Relaxed structures from a DFT study of Na on Si's site in Si2CN4 (Aea2)

They can include metastable forms and reference structures, such as a clean host or a free molecule. Learned potentials proposed many of the starting structures, and made any amorphous part.

A periodic cell (C12N48NaSi23, charge +2, net moment 1 μB), relaxed in DD-RSH-CAM with forces of up to 0.14 eV/Å left:
84
Lattice="10.9346 0 0 5.4673 -6.963 -7.2743 5.4673 6.963 -7.2743" pbc="T T T"
C 16.432 0.029 -14.323
C 11.681 0.027 -13.661
N 12.245 1.009 -13.238
N 19.044 1.23 -12.046
C 19.193 0.052 -11.881
Si 12.984 2.134 -11.926
N 13.803 -1.374 -11.752
N 19.39 -1.116 -11.72
C 13.707 -0.266 -11.372
N 11.567 2.945 -11.361
N 13.592 0.878 -10.984
Si 10.447 -2.966 -9.777
Si 14.14 4.061 -9.831
Si 8.783 4.271 -9.78
Si 13.185 -4.24 -9.748
Si 15.824 -2.683 -9.735
Si 16.918 2.965 -9.733
N 16.075 -1.016 -9.62
C 16.344 0.151 -9.566
Si 11.43 2.767 -9.649
Si 7.605 -4.058 -9.549
N 16.614 1.311 -9.483
N 11.047 1.035 -9.316
C 10.816 -0.097 -9.15
N 11.664 -3.874 -9.009
N 8.942 -3.155 -8.98
N 14.322 -3.148 -9.02
N 7.5 3.394 -9.014
N 15.678 3.946 -8.971
N 10.539 -1.309 -8.946
N 12.95 3.169 -8.944
N 10.236 3.76 -8.947
N 17.039 -3.493 -8.767
Si 9.397 -2.121 -7.705
N 6.1 -3.396 -7.372
Si 14.218 -2.727 -7.364
Si 7.658 2.988 -7.358
Si 11.517 -4.15 -7.309
Si 13.211 2.9 -7.258
Si 10.449 4.166 -7.267
Si 15.923 4.406 -7.26
Na 14.948 -5.73 -7.22
N 7.921 1.319 -7.174
N 13.899 -1.096 -7.097
C 13.773 0.095 -7.063
C 8.174 0.175 -7.122
N 10.796 5.815 -7.091
N 11.143 -5.751 -6.958
N 8.406 -1.01 -7.023
N 13.64 1.278 -6.991
N 5.52 6.085 -6.872
N 15.798 -3.216 -6.692
N 13.053 -3.753 -6.589
N 10.333 -3.069 -6.634
N 6.174 3.337 -6.567
N 11.682 3.212 -6.501
N 8.936 3.79 -6.53
N 14.38 3.975 -6.515
Si 6.004 2.752 -4.954
Si 13.149 -4.075 -4.889
Si 5.042 -2.901 -4.937
Si 10.284 -2.867 -4.924
C 5.556 -0.091 -4.789
N 5.605 1.106 -4.82
Si 11.512 2.755 -4.833
Si 8.761 3.993 -4.843
Si 14.191 4.2 -4.797
N 5.516 -1.287 -4.724
C 10.823 -0.052 -4.658
N 11.168 1.096 -4.678
N 10.461 -1.194 -4.614
N 11.626 -3.695 -4.16
N 8.803 -3.501 -4.225
N 3.486 -3.138 -4.182
N 7.523 3.012 -4.157
N 4.826 3.762 -4.151
N 10.265 3.681 -4.073
N 12.965 3.228 -4.003
N 8.222 -1.241 -2.495
N 3.076 -1.027 -2.311
C 8.183 -0.07 -2.336
C 2.717 0.109 -2.197
N 8.175 1.12 -2.081
N 2.359 1.242 -2.042

A periodic cell (C12N48NaSi23, charge +1, net moment 2 μB), relaxed in DD-RSH-CAM with forces of up to 0.16 eV/Å left:
84
Lattice="10.9346 0 0 5.4673 -6.963 -7.2743 5.4673 6.963 -7.2743" pbc="T T T"
C 16.44 0.021 -14.315
N 13.284 1.156 -11.986
N 19.195 1.258 -12.04
C 13.652 0.015 -11.915
C 19.175 0.064 -11.935
N 13.985 -1.127 -11.83
N 19.218 -1.121 -11.82
N 10.215 -3.08 -11.316
N 17.086 3.074 -11.32
Si 7.834 -4.336 -9.723
Si 13.095 -4.133 -9.654
Si 16.937 2.651 -9.657
Si 11.466 2.861 -9.66
Si 14.213 4.15 -9.678
Si 15.854 -2.996 -9.601
Si 10.369 -2.759 -9.634
Si 8.713 4.058 -9.597
N 16.643 0.953 -9.46
N 11.175 1.198 -9.496
C 16.563 -0.242 -9.404
C 10.912 0.038 -9.431
N 16.502 -1.448 -9.319
N 10.642 -1.122 -9.347
N 17.027 -4.448 -9.085
N 11.594 -3.727 -8.902
N 14.356 -3.256 -8.867
N 8.838 -3.204 -8.906
N 7.491 3.078 -8.875
N 12.965 3.266 -8.903
N 10.229 3.728 -8.855
N 15.719 3.685 -8.927
N 16.449 -5.478 -8.521
N 16.357 6.168 -7.679
Si 15.911 4.242 -7.341
Si 11.462 -4.112 -7.228
Si 8.712 -2.771 -7.238
Si 14.21 -2.719 -7.2
N 13.75 -1.059 -7.239
Si 7.668 2.843 -7.183
Si 13.189 2.909 -7.239
Si 10.424 4.165 -7.21
C 13.688 0.12 -7.117
N 11.193 -5.771 -7.006
N 8.332 -1.147 -7.004
C 8.105 0.024 -6.954
N 13.626 1.314 -6.971
N 10.756 5.81 -7.034
N 7.874 1.193 -6.86
N 7.551 -3.781 -6.473
N 12.925 -3.648 -6.462
N 10.198 -3.21 -6.48
N 11.682 3.247 -6.452
N 6.192 3.44 -6.459
N 14.409 3.977 -6.521
N 15.607 -3.022 -6.385
N 8.926 3.766 -6.443
Na 5.107 -5.285 -5.93
Si 7.631 -4.109 -4.788
Si 13.155 -4.08 -4.825
Si 10.414 -2.881 -4.8
Si 4.876 -2.66 -4.801
Si 11.497 2.769 -4.815
Si 5.975 2.946 -4.807
Si 8.766 4.159 -4.775
Si 14.184 4.225 -4.811
N 5.585 1.319 -4.67
N 10.801 -1.243 -4.573
C 11.004 -0.067 -4.629
C 5.405 0.141 -4.561
N 11.212 1.11 -4.63
N 5.222 -1.028 -4.406
N 6.128 -3.688 -4.057
N 13.009 3.177 -4.053
N 8.91 -3.25 -4.036
N 3.398 -3.154 -3.987
N 7.48 3.284 -4.035
N 10.248 3.669 -4.013
N 2.911 1.071 -2.291
N 8.48 -1.157 -2.198
C 2.891 -0.119 -2.161
C 8.182 0.001 -2.237
N 7.908 1.16 -2.234
N 2.859 -1.287 -1.974
C 11.082 0.277 -0.89

A periodic cell (C12N48NaSi23, net moment 1 μB), relaxed in DD-RSH-CAM:
84
Lattice="10.9346 0 0 5.4673 -6.963 -7.2743 5.4673 6.963 -7.2743" pbc="T T T"
C 16.44 0.023 -14.313
N 13.277 1.162 -11.977
N 19.214 1.267 -12.049
C 13.647 0.019 -11.916
C 19.19 0.072 -11.935
N 13.985 -1.121 -11.838
N 19.223 -1.111 -11.807
N 10.217 -3.067 -11.316
N 17.091 3.063 -11.319
Si 7.768 -4.328 -9.705
Si 13.097 -4.134 -9.659
Si 11.465 2.862 -9.652
Si 14.224 4.139 -9.665
Si 15.9 -3.09 -9.591
Si 10.351 -2.769 -9.631
Si 16.926 2.635 -9.643
Si 8.698 4.08 -9.589
N 16.645 0.927 -9.459
N 11.172 1.196 -9.489
C 16.558 -0.276 -9.41
C 10.91 0.035 -9.431
N 16.487 -1.479 -9.333
N 10.642 -1.126 -9.348
N 17.029 -4.457 -9.137
N 11.598 -3.72 -8.903
N 14.373 -3.288 -8.862
N 8.831 -3.21 -8.898
N 7.49 3.078 -8.872
N 12.963 3.265 -8.894
N 10.221 3.735 -8.858
N 15.721 3.681 -8.923
N 16.564 -5.577 -8.455
N 16.303 6.119 -7.543
Si 15.927 4.384 -7.354
N 13.746 -1.06 -7.268
Si 11.461 -4.107 -7.232
Si 8.701 -2.774 -7.236
Si 14.216 -2.72 -7.209
Si 7.646 2.859 -7.176
Si 13.204 2.925 -7.225
Si 10.426 4.162 -7.209
C 13.685 0.119 -7.136
N 11.199 -5.769 -7.006
N 8.344 -1.137 -7.004
C 8.106 0.034 -6.954
N 13.62 1.311 -6.983
N 10.752 5.814 -7.031
N 7.866 1.2 -6.859
N 7.544 -3.771 -6.457
N 12.921 -3.632 -6.461
N 10.194 -3.221 -6.474
N 11.681 3.247 -6.453
N 6.181 3.464 -6.468
N 14.409 3.994 -6.521
N 15.607 -3.012 -6.375
N 8.925 3.77 -6.447
Na 5.176 -5.29 -6.035
Si 7.627 -4.102 -4.782
Si 13.164 -4.078 -4.823
Si 10.416 -2.888 -4.793
Si 4.872 -2.652 -4.79
Si 11.5 2.769 -4.809
Si 5.968 2.966 -4.826
Si 8.768 4.161 -4.775
Si 14.182 4.23 -4.816
N 11.215 1.098 -4.674
N 5.588 1.328 -4.678
N 10.805 -1.253 -4.569
C 11.007 -0.076 -4.641
C 5.406 0.152 -4.566
N 5.223 -1.018 -4.409
N 13.007 3.192 -4.058
N 6.124 -3.677 -4.048
N 8.915 -3.256 -4.028
N 3.392 -3.133 -3.979
N 7.477 3.287 -4.04
N 10.238 3.662 -4.024
C 8.176 -0.004 -2.257
N 2.939 1.09 -2.311
N 7.888 1.153 -2.255
N 8.473 -1.161 -2.225
C 2.895 -0.095 -2.163
N 2.859 -1.267 -1.965
C 11.024 0.232 -0.846

A periodic cell (C12N48NaSi23, charge -2, net moment 1 μB), relaxed in DD-RSH-CAM with forces of up to 0.11 eV/Å left:
84
Lattice="10.9346 0 0 5.4673 -6.963 -7.2743 5.4673 6.963 -7.2743" pbc="T T T"
C 16.387 0.038 -14.391
C 10.903 -0.372 -13.607
N 10.929 0.528 -12.863
N 13.849 -1.112 -11.953
C 19.106 -0.003 -11.959
N 19.298 -1.181 -11.933
C 13.716 0.071 -11.909
N 18.861 1.162 -11.938
N 13.634 1.261 -11.817
Si 7.666 -4.156 -9.756
Si 13.171 -4.089 -9.701
Si 15.937 -2.886 -9.694
Si 10.412 -2.778 -9.732
Si 16.93 2.784 -9.717
Si 11.472 2.872 -9.719
Si 8.709 4.133 -9.681
Si 14.23 4.186 -9.678
N 16.249 -1.207 -9.477
N 10.709 -1.123 -9.517
C 10.942 0.047 -9.543
C 16.426 -0.036 -9.514
N 11.172 1.216 -9.498
N 16.603 1.15 -9.512
N 17.108 -3.894 -9.173
N 11.653 -3.706 -8.964
N 8.921 -3.193 -8.98
N 15.707 3.709 -8.952
N 14.394 -3.18 -8.946
N 7.495 3.163 -8.936
N 12.964 3.268 -8.945
N 10.226 3.77 -8.934
Na 5.642 -4.881 -7.252
Si 11.494 -4.106 -7.299
Si 8.766 -2.804 -7.323
Si 14.222 -2.74 -7.269
N 13.584 -1.143 -7.255
Si 7.673 2.805 -7.271
Si 13.132 2.862 -7.282
Si 15.915 4.121 -7.292
Si 10.393 4.174 -7.278
C 13.528 0.039 -7.179
N 5.416 5.697 -7.203
N 11.122 -5.751 -7.114
N 8.337 -1.197 -7.058
C 8.212 -0.01 -7.08
N 8.094 1.173 -7.053
N 13.449 1.228 -7.073
N 10.714 5.827 -7.085
N 7.667 -3.82 -6.483
N 12.978 -3.741 -6.53
N 10.26 -3.176 -6.534
N 15.632 -2.927 -6.458
N 6.165 3.096 -6.52
N 11.632 3.259 -6.522
N 8.883 3.791 -6.534
N 14.39 3.767 -6.549
Si 13.145 -4.138 -4.867
Si 4.886 -2.752 -4.853
Si 10.419 -2.785 -4.854
Si 8.742 4.202 -4.866
Si 14.227 4.154 -4.894
Si 7.689 -4.094 -4.788
Si 6.025 2.817 -4.84
Si 11.484 2.872 -4.842
N 10.789 -1.146 -4.669
C 10.948 0.038 -4.691
N 11.101 1.217 -4.685
C 5.45 0.031 -4.478
N 5.724 1.195 -4.523
N 5.186 -1.121 -4.37
N 13.045 3.163 -4.181
N 11.633 -3.751 -4.103
N 6.181 -3.665 -4.093
N 8.92 -3.117 -4.071
N 7.525 3.251 -4.099
N 4.803 3.802 -4.126
N 10.24 3.833 -4.139
N 3.419 -3.24 -4.045
N 2.697 1.17 -2.285
N 2.868 -1.207 -2.163
N 8.45 -1.128 -2.177
C 2.777 -0.015 -2.245
C 8.236 0.044 -2.214
N 8.016 1.216 -2.214

A periodic cell (C12N48NaSi23, charge -3), relaxed in DD-RSH-CAM:
84
Lattice="10.9346 0 0 5.4673 -6.963 -7.2743 5.4673 6.963 -7.2743" pbc="T T T"
C 16.383 0.047 -14.388
C 10.839 -0.343 -13.659
N 10.792 0.588 -12.958
C 19.099 -0.009 -11.951
N 19.297 -1.186 -11.938
N 13.827 -1.115 -11.936
N 18.839 1.152 -11.914
C 13.67 0.072 -11.85
N 13.537 1.244 -11.709
Si 7.669 -4.157 -9.747
Si 13.17 -4.098 -9.706
Si 15.928 -2.891 -9.699
Si 10.403 -2.79 -9.721
Si 16.939 2.78 -9.719
Si 11.478 2.868 -9.733
Si 8.717 4.122 -9.679
Si 14.239 4.162 -9.692
N 16.244 -1.21 -9.479
N 10.728 -1.132 -9.545
C 10.943 0.042 -9.547
C 16.43 -0.041 -9.516
N 16.616 1.143 -9.515
N 11.154 1.214 -9.485
N 17.09 -3.916 -9.214
N 11.657 -3.715 -8.965
N 8.922 -3.209 -8.972
N 14.386 -3.183 -8.949
N 7.499 3.158 -8.933
N 12.967 3.262 -8.944
N 15.714 3.696 -8.948
N 10.233 3.766 -8.93
Si 11.495 -4.088 -7.289
Si 8.736 -2.884 -7.271
Si 14.205 -2.728 -7.273
N 13.514 -1.145 -7.29
Si 7.687 2.784 -7.268
Si 13.133 2.863 -7.282
Si 15.926 4.109 -7.293
Si 10.393 4.176 -7.277
Na 5.739 -4.74 -7.199
C 13.488 0.036 -7.193
N 5.439 5.677 -7.197
N 11.115 -5.743 -7.107
N 8.445 -1.183 -7.132
C 8.274 -0.014 -7.103
N 13.44 1.226 -7.066
N 10.719 5.832 -7.088
N 8.125 1.176 -7.035
N 14.398 3.761 -6.552
N 7.681 -3.821 -6.476
N 12.996 -3.763 -6.532
N 10.321 -3.11 -6.541
N 15.6 -2.844 -6.454
N 6.171 3.084 -6.52
N 11.638 3.267 -6.517
N 8.881 3.803 -6.533
Si 7.692 -4.083 -4.878
Si 13.155 -4.141 -4.865
Si 10.426 -2.784 -4.858
Si 4.905 -2.749 -4.854
Si 14.237 4.149 -4.896
Si 8.735 4.219 -4.865
Si 6.031 2.812 -4.839
Si 11.486 2.877 -4.833
C 10.947 0.044 -4.668
N 11.1 1.224 -4.692
N 10.79 -1.139 -4.611
C 5.447 0.031 -4.456
N 5.718 1.196 -4.511
N 5.183 -1.118 -4.334
N 13.053 3.165 -4.182
N 6.187 -3.665 -4.093
N 11.649 -3.745 -4.099
N 8.939 -3.144 -4.071
N 7.53 3.239 -4.103
N 4.809 3.797 -4.125
N 10.238 3.844 -4.146
N 3.432 -3.249 -4.042
C 2.773 -0.026 -2.257
N 2.687 1.155 -2.316
N 2.87 -1.217 -2.165
N 8.455 -1.143 -2.178
C 8.243 0.029 -2.22
N 8.024 1.203 -2.225

A periodic cell (C12N48NaSi23, charge -1), relaxed in HSE06:
84
Lattice="10.9346 0 0 5.4673 -6.963 -7.2743 5.4673 6.963 -7.2743" pbc="T T T"
C 16.428 0.04 -14.294
N 19.235 1.277 -12.037
C 19.194 0.079 -11.927
N 13.985 -1.142 -11.797
N 19.191 -1.113 -11.79
C 13.638 0.015 -11.8
N 13.276 1.159 -11.755
N 10.224 -3.038 -11.323
N 17.09 3.034 -11.336
Si 7.776 -4.332 -9.708
Si 13.088 -4.133 -9.668
Si 16.931 2.617 -9.657
Si 11.467 2.873 -9.672
Si 14.234 4.127 -9.692
Si 15.905 -3.099 -9.599
Si 10.33 -2.761 -9.621
Si 8.692 4.075 -9.589
N 16.637 0.914 -9.458
C 16.576 -0.298 -9.406
C 10.886 0.051 -9.397
N 11.138 1.223 -9.42
N 16.531 -1.509 -9.325
N 10.627 -1.12 -9.335
N 17.024 -4.47 -9.16
N 11.59 -3.72 -8.914
N 14.369 -3.282 -8.877
N 8.817 -3.216 -8.902
N 7.503 3.032 -8.884
N 12.972 3.263 -8.909
N 15.731 3.668 -8.934
N 10.229 3.768 -8.872
N 16.507 -5.612 -8.557
N 16.32 6.103 -7.541
Si 15.937 4.374 -7.363
N 13.63 -1.05 -7.338
Si 11.451 -4.076 -7.231
Si 8.627 -2.894 -7.188
Si 14.196 -2.688 -7.227
C 13.652 0.135 -7.164
Si 7.656 2.815 -7.176
Si 13.214 2.937 -7.238
Si 10.425 4.168 -7.215
N 11.161 -5.741 -6.991
N 8.322 -1.185 -7.01
N 13.673 1.33 -6.967
N 10.771 5.815 -7.006
C 8.097 -0.013 -6.936
N 7.87 1.176 -6.815
N 7.543 -3.9 -6.478
N 12.937 -3.647 -6.479
N 10.235 -3.135 -6.496
N 11.685 3.243 -6.471
N 6.184 3.451 -6.478
N 8.923 3.768 -6.459
N 14.411 4.017 -6.534
N 15.596 -2.883 -6.397
Na 5.412 -5.075 -6.23
Si 7.634 -4.107 -4.858
Si 13.173 -4.072 -4.834
Si 10.425 -2.886 -4.809
Si 4.886 -2.634 -4.79
Si 11.509 2.771 -4.822
Si 5.966 2.974 -4.83
Si 8.77 4.166 -4.781
Si 14.184 4.24 -4.822
N 11.21 1.102 -4.692
N 5.543 1.344 -4.68
C 11.03 -0.083 -4.615
N 10.863 -1.267 -4.489
C 5.39 0.161 -4.521
N 5.228 -1.012 -4.311
N 6.119 -3.681 -4.062
N 8.915 -3.235 -4.058
N 13.024 3.177 -4.075
N 7.484 3.263 -4.056
N 3.382 -3.106 -3.988
N 10.249 3.664 -4.037
N 2.95 1.073 -2.343
N 8.483 -1.171 -2.198
C 2.875 -0.112 -2.153
C 8.173 -0.011 -2.239
N 7.87 1.151 -2.239
N 2.803 -1.284 -1.918
C 11.023 0.206 -0.877

A periodic cell (C12N48NaSi23, charge -1), relaxed in DD-RSH-CAM with forces of up to 0.14 eV/Å left:
84
Lattice="10.9346 0 0 5.4673 -6.963 -7.2743 5.4673 6.963 -7.2743" pbc="T T T"
C 16.421 0.035 -14.314
N 19.166 1.255 -12.017
C 19.18 0.065 -11.925
N 13.976 -1.132 -11.818
N 19.224 -1.121 -11.808
C 13.638 0.021 -11.829
N 13.287 1.16 -11.802
N 10.216 -3.078 -11.307
N 17.099 3.074 -11.316
Si 7.773 -4.333 -9.699
Si 13.088 -4.137 -9.657
Si 16.927 2.63 -9.65
Si 11.468 2.863 -9.663
Si 14.227 4.133 -9.676
Si 15.891 -3.096 -9.593
Si 10.338 -2.769 -9.617
Si 8.701 4.065 -9.581
N 16.649 0.917 -9.468
N 10.631 -1.121 -9.378
C 16.56 -0.286 -9.417
C 10.9 0.041 -9.425
N 11.163 1.204 -9.442
N 16.486 -1.489 -9.34
N 17.022 -4.473 -9.157
N 11.597 -3.716 -8.896
N 14.366 -3.292 -8.86
N 8.832 -3.233 -8.888
N 7.486 3.068 -8.867
N 12.961 3.276 -8.893
N 15.717 3.66 -8.921
N 10.225 3.734 -8.85
N 16.52 -5.633 -8.565
N 16.316 6.087 -7.578
Si 15.936 4.358 -7.356
N 13.646 -1.051 -7.317
Si 11.452 -4.086 -7.219
Si 8.654 -2.872 -7.182
Si 14.18 -2.697 -7.211
C 13.633 0.127 -7.161
Si 7.659 2.821 -7.17
Si 13.199 2.934 -7.229
Si 10.418 4.169 -7.205
N 11.169 -5.755 -7.012
N 8.373 -1.158 -7.039
C 8.129 0.001 -6.967
N 13.615 1.317 -6.984
N 10.747 5.821 -7.032
N 7.886 1.179 -6.854
N 12.929 -3.654 -6.46
N 10.241 -3.152 -6.477
N 11.681 3.261 -6.451
N 6.189 3.446 -6.464
N 14.415 3.986 -6.521
N 7.556 -3.824 -6.441
N 15.564 -2.896 -6.372
N 8.922 3.766 -6.442
Na 5.507 -4.988 -6.32
Si 7.646 -4.09 -4.837
Si 13.17 -4.08 -4.82
Si 10.422 -2.874 -4.796
Si 4.881 -2.645 -4.777
Si 11.504 2.78 -4.807
Si 5.968 2.96 -4.819
Si 8.761 4.172 -4.771
Si 14.189 4.226 -4.814
N 11.215 1.11 -4.689
N 5.582 1.324 -4.673
C 11.015 -0.065 -4.625
N 10.826 -1.24 -4.519
C 5.402 0.15 -4.528
N 5.215 -1.013 -4.336
N 13.013 3.19 -4.056
N 6.128 -3.676 -4.045
N 8.925 -3.239 -4.032
N 3.396 -3.145 -3.968
N 7.476 3.278 -4.038
N 10.234 3.658 -4.024
N 2.917 1.066 -2.349
N 8.479 -1.163 -2.209
C 2.88 -0.114 -2.173
C 8.174 -0.008 -2.246
N 7.876 1.148 -2.247
N 2.846 -1.282 -1.954
C 11.017 0.195 -0.89

A periodic cell (C12N48NaSi23, charge -1), relaxed in r2SCAN with forces of up to 0.20 eV/Å left:
84
Lattice="10.9346 0 0 5.4673 -6.963 -7.2743 5.4673 6.963 -7.2743" pbc="T T T"
C 16.428 0.043 -14.294
N 19.248 1.284 -12.024
C 19.196 0.079 -11.918
N 13.978 -1.152 -11.78
N 19.185 -1.12 -11.775
C 13.637 0.013 -11.788
N 13.277 1.164 -11.737
N 10.233 -3.023 -11.329
N 17.089 3.029 -11.341
Si 7.777 -4.339 -9.709
Si 13.088 -4.132 -9.669
Si 16.937 2.622 -9.66
Si 11.467 2.878 -9.684
Si 14.236 4.126 -9.697
Si 15.907 -3.093 -9.605
Si 10.327 -2.758 -9.624
Si 8.697 4.072 -9.595
C 16.586 -0.295 -9.401
C 10.884 0.056 -9.39
N 16.638 0.924 -9.448
N 11.129 1.236 -9.406
N 16.553 -1.513 -9.317
N 10.63 -1.122 -9.326
N 17.021 -4.467 -9.164
N 11.587 -3.719 -8.92
N 14.367 -3.27 -8.888
N 8.811 -3.209 -8.912
N 7.513 3.026 -8.892
N 12.977 3.251 -8.919
N 15.735 3.677 -8.94
N 10.24 3.783 -8.88
N 16.474 -5.602 -8.547
N 16.325 6.097 -7.526
Si 15.938 4.369 -7.366
N 13.614 -1.056 -7.337
Si 11.451 -4.068 -7.233
Si 8.619 -2.899 -7.195
Si 14.195 -2.686 -7.235
C 13.648 0.137 -7.162
Si 7.655 2.815 -7.184
Si 13.213 2.941 -7.244
Si 10.422 4.169 -7.22
N 11.158 -5.73 -6.984
N 8.315 -1.196 -7.003
N 13.678 1.339 -6.959
N 10.778 5.811 -7.001
C 8.096 -0.015 -6.933
N 7.877 1.181 -6.807
N 7.549 -3.916 -6.484
N 12.945 -3.656 -6.488
N 10.233 -3.121 -6.506
N 11.679 3.234 -6.48
N 6.183 3.443 -6.482
N 8.916 3.777 -6.465
N 14.408 4.025 -6.539
N 15.598 -2.875 -6.412
Na 5.408 -5.095 -6.233
Si 7.632 -4.108 -4.865
Si 13.174 -4.07 -4.841
Si 10.422 -2.891 -4.814
Si 4.881 -2.633 -4.805
Si 11.509 2.769 -4.828
Si 5.964 2.974 -4.833
Si 8.772 4.161 -4.783
Si 14.187 4.239 -4.824
N 11.207 1.107 -4.68
N 5.532 1.351 -4.668
C 11.033 -0.086 -4.606
N 10.874 -1.278 -4.475
C 5.389 0.161 -4.513
N 5.231 -1.019 -4.296
N 6.109 -3.689 -4.078
N 8.91 -3.235 -4.063
N 13.025 3.171 -4.079
N 7.487 3.256 -4.06
N 3.379 -3.099 -3.996
N 10.256 3.672 -4.046
N 2.959 1.074 -2.34
N 8.482 -1.178 -2.188
C 2.871 -0.117 -2.152
C 8.176 -0.01 -2.233
N 7.876 1.159 -2.228
N 2.791 -1.296 -1.91
C 11.027 0.199 -0.881

A periodic cell (C12N48NaSi23, charge -1, net moment 2 μB), relaxed in DD-RSH-CAM:
84
Lattice="10.9346 0 0 5.4673 -6.963 -7.2743 5.4673 6.963 -7.2743" pbc="T T T"
C 16.385 0.039 -14.391
C 10.903 -0.4 -13.567
N 10.936 0.483 -12.804
C 19.091 -0.01 -11.954
N 19.27 -1.19 -11.929
N 13.884 -1.117 -11.929
C 13.74 0.068 -11.919
N 18.852 1.155 -11.931
N 13.653 1.258 -11.861
Si 7.746 -4.164 -9.77
Si 13.156 -4.097 -9.708
Si 10.42 -2.762 -9.736
Si 15.868 -2.793 -9.713
Si 16.94 2.812 -9.717
Si 11.474 2.872 -9.729
Si 8.721 4.123 -9.699
Si 14.228 4.187 -9.689
N 10.705 -1.119 -9.511
C 16.465 -0.016 -9.489
C 10.937 0.053 -9.544
N 11.164 1.221 -9.5
N 16.636 1.159 -9.504
N 16.304 -1.198 -9.431
N 17.111 -3.845 -9.139
N 11.644 -3.706 -8.964
N 8.912 -3.178 -8.97
N 14.38 -3.166 -8.954
N 12.967 3.265 -8.957
N 15.704 3.711 -8.954
N 7.5 3.18 -8.936
N 10.231 3.778 -8.944
Si 11.496 -4.109 -7.298
Si 8.776 -2.791 -7.298
Si 14.216 -2.738 -7.263
Si 7.677 2.811 -7.271
Si 13.134 2.857 -7.297
Si 15.91 4.119 -7.291
Si 10.396 4.18 -7.289
Na 5.597 -4.954 -7.199
N 13.589 -1.145 -7.246
C 13.526 0.037 -7.172
N 5.409 5.696 -7.191
N 11.114 -5.749 -7.117
N 8.336 -1.193 -7.051
C 8.215 -0.004 -7.078
N 8.099 1.177 -7.061
N 13.437 1.224 -7.069
N 10.714 5.828 -7.081
N 7.639 -3.813 -6.509
N 12.984 -3.751 -6.534
N 10.269 -3.168 -6.533
N 15.645 -2.95 -6.487
N 6.166 3.098 -6.522
N 11.633 3.259 -6.531
N 8.893 3.789 -6.528
N 14.384 3.756 -6.548
Si 13.149 -4.146 -4.87
Si 4.903 -2.761 -4.876
Si 10.423 -2.787 -4.852
Si 11.482 2.858 -4.873
Si 8.734 4.196 -4.865
Si 14.22 4.159 -4.9
Si 7.693 -4.098 -4.807
Si 6.014 2.809 -4.845
N 10.788 -1.142 -4.669
C 10.949 0.039 -4.673
N 11.105 1.221 -4.636
C 5.449 0.024 -4.493
N 5.707 1.193 -4.518
N 5.193 -1.131 -4.401
N 13.025 3.166 -4.162
N 6.188 -3.677 -4.105
N 11.641 -3.747 -4.105
N 3.429 -3.238 -4.065
N 8.921 -3.122 -4.082
N 7.516 3.247 -4.102
N 4.786 3.791 -4.121
N 10.246 3.808 -4.117
N 2.613 1.167 -2.255
N 2.878 -1.201 -2.191
N 8.449 -1.125 -2.186
C 2.746 -0.022 -2.245
C 8.24 0.046 -2.214
N 8.035 1.223 -2.201
